β-sodium disulfide by PBE0 -> heat of formation -0.9 eV atom⁻¹; vs lab value: formation enthalpy = -398 kJ/mol (powder, 298.15 K, experimental value quoted from the National Bureau of Standards tables)